Calculated properties

DFT (r2SCAN) gives La2Ir3GaAl4 (P-4m2) a volume per atom of 19.2 Å³ per atom.
r2SCAN+rVV10 gives Ba4Rh (Cmmm) a volume per atom of 50.6 Å³ per atom.
r2SCAN+rVV10 predicts that C3H8CaNO7P (No. 4) has a volume per atom of 9.0 Å³ per atom.
DFT (r2SCAN) predicts that TiCoSi (No. 11) has a volume per atom of 12.9 Å³ per atom.
DFT (r2SCAN) predicts that MnCoSi2 (No. 4) has a volume per atom of 11.1 Å³ per atom.
When K5Tl3O (Cmcm) is measured, the volume is 33.10 Å³/atom (273 K, diffraction). DFT (r2SCAN) gives K5Tl3O (No. 63) a volume per atom of 33.6 Å³ per atom.
DFT (r2SCAN) predicts that Y4Au3Ga (Pmm2) has a volume per atom of 23.8 Å³ per atom.
r2SCAN+rVV10 gives Rb2MgSnS4 (I-4) a volume per atom of 28.9 Å³ per atom.
DFT (r2SCAN) predicts that YFe2Ga2B (No. 123) has a volume per atom of 14.6 Å³ per atom.
DFT (r2SCAN) predicts that VCr2Rh5 (No. 139) has a volume per atom of 13.6 Å³ per atom.
r2SCAN+rVV10 predicts that Rb4NpPu3Te8 (No. 166) has a volume per atom of 38.6 Å³ per atom.
DFT (r2SCAN) predicts that HoPt2In (No. 194) has a volume per atom of 19.9 Å³ per atom.
r2SCAN+U predicts that Rb3La2CeO6 (C2/m) has a volume per atom of 19.6 Å³ per atom.
DFT (r2SCAN) predicts that Ba7Al(BO3)6 (R-3) has a volume per atom of 14.6 Å³ per atom.
DFT (r2SCAN) predicts that La5AuIn4 (No. 123) has a volume per atom of 30.1 Å³ per atom.
DFT (r2SCAN) predicts that PbNbVO6 (No. 143) has a volume per atom of 13.7 Å³ per atom.
Experiment gives Bi4Ti3O12 (Fmmm) a volume of 12.97 Å³/atom (diffraction). DFT (r2SCAN) predicts that orthorhombic Bi4Ti3O12 (No. 41) has a volume per atom of 13.1 Å³ per atom.
DFT (r2SCAN) predicts that Ba2PuHfN4 (No. 99) has a volume per atom of 19.1 Å³ per atom.
DFT (r2SCAN) gives KAg2AlF6 (R-3) a volume per atom of 14.3 Å³ per atom.
r2SCAN+U gives FeGeF4 (No. 31) a volume per atom of 14.4 Å³ per atom.
r2SCAN+U gives Sr2PrCu2GaO7 (Ima2) a volume per atom of 13.4 Å³ per atom.
DFT (r2SCAN) gives Ba8RhPd3 (No. 21) a volume per atom of 45.1 Å³ per atom.
DFT (r2SCAN) predicts that BaZnMo2O8 (P-3m1) has a volume per atom of 16.9 Å³ per atom.
DFT (r2SCAN) gives Mg8Pd2Zn (No. 8) a volume per atom of 19.0 Å³ per atom.